Simulation summary

Crystal; Space group; Case; Theory; Remark; Result; experimental value
MoSSe; P-6m2; Fe_Mo (next to 6 Se), 1 in 8; rev-vdW-DF2; -; substitution energy E_sub 2.24 eV; -
MgZnO2; P3m1; (11-20) face, 4.9 Å film; DFT-PBEsol; -; computed minimum direct energy gap 2.102 eV; MgZnO2 (alloy, P63mc): band gap 4.5 eV (film)
In4As3P; P-43m; -; PBE+D3(BJ); -; enthalpy of formation -0.18 eV per atom; -
monoclinic HfO2; P21/c; neutral O vacancy (4-fold site), 24-atom cell, Hf-rich; DFT (LDA); -; ΔE_f 1.13 eV; -
MgCdIn3AlO8; R3m; -; DFT-PBEsol; -; "density 6.014 g/cm³; average nearest-neighbor distance 2.032 Å; a 6.333 Å; c 15.17 Å; average bond length from Mg to its 4 closest atoms 2.066 Å; average bond length from Cd to its 4 closest atoms 2.161 Å"; -
Cd6SSe5; P3m1; neutral S-on-Se antisite (site 4 of 5), 36-atom cell, from the pure elements; DFT-PBE; -; ΔE_f -0.01 eV; -
InGa2Al3N6; P3m1; Ge_Al (site 2 of 3), 1 in 9; DFT-PBE; doubtful; "total spin moment m_s of the cell 0.123 μ_B; maximum atom-resolved spin moment 0.008 μ_B"; -
AlInGaPSb2; C2221; (110) surface, 5.7 Å film; DFT (LDA); doubtful: it includes the strain energy of another functional's geometry; E_surf 0.68 J m⁻²; -